First-principles data

Task: estimate the PBE result for Si2CGe in P3m1.
Answer: volume per atom 15.6 Å³ per atom

Q: What does LDA give for chalcopyrite ZnSnP2?
A: The volume per atom is 22.0 Å³ per atom.

Q: What does Buckingham (force field) give for TiO2 in P3121?
A: The volume per atom is 21.4 Å³ per atom.
In the lab, TiO2 (P42/mnm) shows a volume of 10.39 Å³/atom (diffraction).

Task: estimate the WC result for Sn2SeS in P4/mmm.
Answer: volume per atom 24.9 Å³ per atom

Q: What does r2SCAN give for NaLiH4O2Cl2 in Cmcm?
A: The volume per atom is 12.5 Å³ per atom.

Q: What does PBE give for K3RbCd4Cl12 in Im-3m?
A: The volume per atom is 28.9 Å³ per atom.

Task: estimate the PBEsol result for Ga4AlP4As in Cm.
Answer: volume per atom 20.6 Å³ per atom

Task: estimate the PBE result for Te5S3 in Pm-3m.
Answer: volume per atom 26.8 Å³ per atom

Task: estimate the PBEsol result for o-ZrRuP.
Answer: volume per atom 15.0 Å³ per atom

Task: estimate the PET-OMAD-S (machine-learned potential) result for CuAu-ordered Ga2AsP in P-4m2.
Answer: volume per atom 21.4 Å³ per atom

Q: What does MACE-MPA-0 (machine-learned potential) give for Cr3B4 in Immm?
A: The volume per atom is 7.9 Å³ per atom.
Experiment gives it a volume of 8.20 Å³/atom (diffraction).

Q: What does LDA give for TiNiGe in Pnma?
A: The volume per atom is 13.1 Å³ per atom.